Comparing methods with experiment: band gap

RbNi2Se2 (I4/mmm): calculated: r²SCAN 0.00 eV; GGA-PBE 0.00 eV; HSE 0.00 eV; r2SCAN+rVV10 0.00 eV | experiment: 0 eV (metallic, no gap)
Na2ZnSe2 (Ibam): calculated: mBJ 3.72 eV; r2SCAN+rVV10 2.54 eV; GGA-PBEsol 1.83 eV; PBE0@PBE 3.54 eV; GGA-PBE 1.80 eV; LDA 1.70 eV; HSE 2.88 eV; r²SCAN 2.54 eV | experiment: 2.9 eV (powder, diffuse reflectance)
BaTeO3 (P21/m): calculated: PBE0 4.61 eV; r2SCAN+rVV10 3.08 eV; HSE 3.89 eV; r²SCAN 3.15 eV; GW (G0W0 from r2SCAN) 4.87 eV; GGA-PBE 2.71 eV; DD-r2SCANH 4.91 eV; DD-RSH-CAM 4.71 eV | experiment: 3.7 eV (powder, diffuse reflectance)
BiPdTe (P213): calculated: SCAN 0.00 eV; r²SCAN 0.00 eV; GGA-PBEsol 0.00 eV; optB88-vdW 0.00 eV; HSE 0.00 eV; r2SCAN+SOC 0.00 eV; LDA 0.00 eV; GGA-PBE 0.00 eV | experiment: 0 eV (cobaltite type, a metal, no gap)
LaIr2Si2 (P4/nmm): calculated: SOGGA 0.00 eV; GGA-PBEsol 0.00 eV; LDA 0.00 eV; r²SCAN 0.00 eV; GGA-PBE 0.00 eV; optB88-vdW 0.00 eV | experiment: 0 eV (a metal, no gap)
NaV2O5 (Pmmn): calculated: GGA-PBE 0.35 eV; r2SCAN+D4 0.88 eV; r²SCAN 0.54 eV; HSE 1.54 eV; LAK 0.55 eV; r2SCAN+U 0.91 eV; LDA 0.00 eV; PBE0 1.92 eV | experiment: 0.9 eV (optical gap, single crystal, 300 K, ellipsometry)
ZnSnP14 (Pnma): calculated: HSE 1.88 eV; LAK 1.69 eV; r²SCAN 1.43 eV; GGA-PBEsol 0.59 eV; optB88-vdW 1.32 eV; TASK 1.76 eV; r2SCAN0 2.74 eV | experiment: 1.6 eV
D022 TaAl3 (I4/mmm): calculated: HISS 0.00 eV; GW (G0W0 from PBE) 0.00 eV; vdW-DF-cx 0.00 eV; r²SCAN 0.00 eV; TM 0.00 eV; LDA 0.00 eV; GGA-PBEsol 0.00 eV; GGA-PBE 0.00 eV | experiment: 0 eV (metallic, no gap)
PbHfO3 (Pbam): calculated: HSE 3.82 eV; GGA-PBE 2.74 eV; HSE06+D3 3.75 eV; HSE06, corrected for spin-orbit coupling 3.61 eV; HSEsol 3.75 eV; r2SCAN+D3 3.20 eV; optB86b-vdW 2.65 eV; r²SCAN 3.24 eV | experiment: 3.4 eV (perovskite, optical measurement)
YbPb3 (Pm-3m): calculated: r2SCAN+SOC 0.00 eV; HSE 0.00 eV; r²SCAN 0.00 eV; HISS+SOC 0.00 eV; GGA-PBEsol 0.00 eV | experiment: 0 eV (L1_2, a metal, no gap)
L12 UIn3: calculated: LDA 0.00 eV; HSE 0.00 eV; PBEsol+SOC 0.00 eV; mBEEF 0.00 eV; GGA-PBEsol 0.00 eV; r²SCAN 0.00 eV | experiment: 0 eV (a metal, no gap)
chalcopyrite AgAlTe2: calculated: GGA-PBEsol 1.10 eV; PBE0 2.70 eV; LDA 1.08 eV; mBJ, on the r2SCAN+rVV10 structure 2.13 eV; HSE06+D3 2.31 eV; HSE 2.07 eV; GGA-PBE 1.04 eV; PBE0, on the r2SCAN+rVV10 structure 2.74 eV | experiment: 2.27 eV (chalcopyrite, direct); 2.3 eV; 2.2 eV (chalcopyrite)
LaNi2AsN (Cmcm): calculated: LAK 0.00 eV; GGA-PBEsol 0.00 eV; WC 0.00 eV; r²SCAN 0.00 eV; BEEF-vdW 0.00 eV; HSE 0.00 eV; LDA (VWN) 0.00 eV; LDA 0.00 eV | experiment: 0 eV (metallic, no gap)
TiIrGe (Pnma): calculated: LDA 0.00 eV; r²SCAN 0.00 eV; r2SCAN+D3(BJ) 0.00 eV; HSE 0.00 eV; GGA-PBEsol 0.00 eV; mBEEF 0.00 eV; LAK 0.00 eV; MS-B86bl 0.00 eV | experiment: 0 eV (a metal, no gap)
SrGa2S4 (Fddd): calculated: GGA-PBEsol 2.78 eV; G0W0 from r2SCAN, on the r2SCAN structure 4.65 eV; HSE 3.99 eV; r²SCAN 3.27 eV; PBEsol-1/2, on the r2SCAN structure 4.10 eV; GGA-PBE 2.87 eV; HISS, on the r2SCAN structure 4.44 eV; LDA 2.64 eV | experiment: 3.93 eV (orthorhombic layered, powder, UV-vis-NIR diffuse reflectance); 4.4 eV (orthorhombic)
1T-HfS2: calculated: GW (G0W0 from PBE) 1.79 eV; GW (G0W0 from LDA) 1.86 eV; GW (G0W0 from HSE06) 2.18 eV; mBJ 1.61 eV; GGA-PBE 0.85 eV; PBE0 2.49 eV; GGA-PBEsol 0.75 eV; LDA 0.67 eV | experiment: 2.01 eV (CdI2-type layered hexagonal, single crystal, 300 K, optical absorption); 2.0 eV (indirect); 1.9 eV